DFT results

ScFeIn5 in Pmmm, Cr_Fe defect, 1 of 4 replaced; HISS; density of states N(E) averaged over approximately EF ± 0.4 eV 0.311 states/eV per atom; spin polarization P close to the Fermi level -9.91 %; net spin magnetisation per cell 1.837 Bohr magnetons; largest on-site spin moment 4.082 Bohr magnetons
Mo2C in P-31m, Ti_Mo defect, 1 of 18 replaced; HSE06; density of states N(E) averaged over approximately EF ± 0.4 eV 0.460 states/eV per atom
Ca3Cu2Zn2Sb4 in P-3m1, Zn_Cu⁰ defect, periodic cell with 44 atoms; TASK; density of states N(E) averaged over approximately EF ± 0.4 eV 0.189 states/eV per atom
WV2O6 in P4_2/mnm; LDA; density of states N(E) averaged over approximately EF ± 0.4 eV 0.569 states/eV per atom; spin polarization P close to the Fermi level 60.77 %; largest on-site spin moment 1.633 Bohr magnetons; vs expt.: ordered moment = 0.9 μB (for V, neutron powder diffraction)
Ca6AuAg in I4/mmm, H_i⁰ defect, periodic cell with 32 atoms; r2SCAN; density of states N(E) averaged over approximately EF ± 0.4 eV 0.810 states/eV per atom
B20 PtAl, Au_Pt defect, 1 of 32 replaced; rev-vdW-DF2; density of states N(E) averaged over approximately EF ± 0.4 eV 0.163 states/eV per atom
Ca2Ni3P4 in P-4m2; LDA; density of states N(E) averaged over approximately EF ± 0.4 eV 0.493 states/eV per atom
Ca2Ag4Zn3Al in P-4m2, V_Ag⁰ defect (site 2 of 3), periodic cell with 30 atoms; HSE06 (remark: doubtful); density of states N(E) averaged over approximately EF ± 0.4 eV 0.348 states/eV per atom